formula; symmetry; system; method; remark; result; experiment
TlMnAlF6; P312; neutral H interstitial, 27-atom cell; DFT-r2SCAN; -; largest atomic shift in the host crystal 0.480 Å; -
α-PbO2-type SnO2; Pbcn; -; DFT-HSE06; -; V/N 11.8 Å3/atom; SnO2 (P42/mnm): volume = 11.92 Å³/atom (diffraction)
Cu17In2; R-3m, No. 166; Pb_In defect, site fraction 1/4; DFT-PBEsol; -; "a 8.296 Å; unit-cell edge length c 12.33 Å; mean distance between the dopant and its 19 nearest neighbours 3.077 Å; change in average atomic volume 0.864 %"; -
Sc4GeS3; -; (100) film, about 8 Å thick, with Y for the outermost Sc; DFT-PBEsol; doubtful; electronic density of states near the Fermi level (within about 0.2 eV) 0.302 states/eV per atom; -
SrCo2Ga2; I4/mmm, No. 139; neutral V_Ga defect, supercell of 25 atoms; HSE03; -; "electronic density of states near the Fermi level (within about 0.4 eV) 0.376 states/eV per atom; spin polarization near E_F 1.86 %; M_tot per cell 15.22 Bohr magnetons; maximum atom-resolved spin moment 1.884 Bohr magnetons"; -
(110) Pd4AuSn surface; C2/m, No. 12; 7.1-Å-thick slab; DFT-r2SCAN; -; workfunction 4.74 eV; -
CaAuZn2; P21/m, No. 11; -; DFT-PBEsol; -; "a 4.492 Å; lattice parameter b 6.812 Å; unit-cell edge length c 5.441 Å; mass density 8.049 g/cm^3; mean nearest-neighbor separation 2.682 Å; mean interatomic distance between gold and its 9 nearest neighbouring atoms 2.800 Å"; -
FeCo14Ge; P4/mmm, No. 123; -; DFT (LDA); -; "electronic density of states near the Fermi level (within about 0.4 eV) 1.423 states/eV per atom; spin polarization near E_F -31.10 %; maximum atom-resolved spin moment 2.363 Bohr magnetons"; -
Nb3V8Al; P3m1, No. 156; Ta_V defect (site 2 of 4), site fraction 1/24; DFT-PBEsol; -; electronic density of states near the Fermi level (within about 0.4 eV) 1.099 states/eV per atom; -
(100) Ga2I3 surface; P21/c, No. 14; 12.8-Å-thick slab; DFT-HSE06; -; calculated bandgap 2.90 eV; -
HfCo6As4; P-6m2; neutral O interstitial, 33-atom cell; DFT-r2SCAN; -; electronic density of states near the Fermi level (within about 0.4 eV) 0.683 states/eV per atom; -
La3Ga3Ge; Imm2; (010) surface, 11.1 Å film; DFT-r2SCAN; -; electronic density of states near the Fermi level (within about 0.2 eV) 0.723 states/eV per atom; -
9R-BaRuO3; R-3m, No. 166; Co_Ru defect (site 1 of 2), doped with 16.7% cobalt; HISS; -; "M_tot per cell 1 Bohr magnetons; maximum atom-resolved spin moment 1.853 Bohr magnetons"; -
Mg4Zr5; I4/mmm, No. 139; neutral V_Zr defect (next to 6 Mg and 6 Zr), supercell of 27 atoms, under zirconium-rich conditions; PET-OMat-S (machine-learned potential); -; formation energy 1.42 eV; -
Ti2WSi2; P4/mbm; (100) surface, 9.7 Å film; DFT-HSE06; doubtful: it includes the strain energy of another functional's geometry; surface energy 2.91 J/m2; -
UMn4P2; P42/mnm; (001) surface, 7.1 Å film; DFT-PBEsol; -; workfunction 3.92 eV; -
(010) Pb2SnS3 surface; Pmmn, No. 59; 12.4-Å-thick slab; BLYP; -; calculated minimum direct band gap 1.404 eV; -
A15 Ti3Pt; -; Nb_Ti defect, site fraction 1/24; DFT-r2SCAN; -; electronic density of states near the Fermi level (within about 0.4 eV) 1.107 states/eV per atom; -
(11-20) KCrS2 surface; P-3m1, No. 164; 5.4-Å-thick slab; DFT-r2SCAN; -; magnetic moment per atom 0.58 μ_B/atom; -
Ca2MgPAs; Cmc21; neutral As-on-P antisite, 30-atom cell, from the pure elements; DFT-HSE06; doubtful: it includes the strain energy of another functional's geometry; formation energy -0.07 eV; -
RbI3; Pnma, No. 62; -; DFT-r2SCAN; -; "a 10.91 Å; lattice parameter b 6.741 Å; unit-cell edge length c 9.952 Å"; a = 10.908, b = 6.655, c = 9.711 Å (crystal structure determination, on the paper's own axes)
Ta2Nb5Co6; R-3m; (10-11) surface, 8.4 Å film; DFT-r2SCAN; -; "mean nearest-neighbor separation 2.488 Å; z_max − z_min of the slab's atomic positions 7.568 Å; shortest interatomic distance d_min 2.352 Å"; -
RuRh2NiAl4; P4mm; -; DFT-PBEsol; -; V/N 12.8 Å3/atom; -
(111) Cs2CeCl6 surface; Fm-3m, No. 225; 18.3-Å-thick slab; HISS; -; calculated bandgap 4.00 eV; -
Sc4SiTe3; I4/mmm, No. 139; I_Te defect (site 1 of 2), site fraction 1/15; DFT-PBEsol; -; electronic density of states near the Fermi level (within about 0.4 eV) 0.478 states/eV per atom; -
SrPt2Ge; P63/mmc; (10-10) surface, 7.5 Å film; DFT-PBEsol; doubtful; electronic density of states near the Fermi level (within about 0.2 eV) 0.549 states/eV per atom; -
Sr2ZrSnO6; P21/c, No. 14; In_Sn defect, site fraction 1/4; DFT-PBEsol; -; "M_tot per cell 0.989 Bohr magnetons; maximum atom-resolved spin moment 0.117 Bohr magnetons"; -
(110) HfSeTe surface; F-43m, No. 216; 11.0-Å-thick slab; DFT-HSE06; -; calculated minimum direct band gap 0.593 eV; -
MgScCu2; Fm-3m, No. 225; -; DFT-r2SCAN; -; a 6.348 Å; -
Sc4Pt3Ga; R-3m, No. 166; In_Ga defect, site fraction 1/4; DFT-PBEsol; -; electronic density of states near the Fermi level (within about 0.4 eV) 0.656 states/eV per atom; -
Ba5Al6; P-6m2; neutral Ba vacancy (16-fold site), 33-atom cell, Al-rich; PET-MAD-S 1.6 (machine-learned potential); -; formation energy 0.90 eV; -
GaAl2N2P; P3m1; (11-20) surface, 5.0 Å film; DFT-PBEsol; -; surface energy 1.11 J/m2; -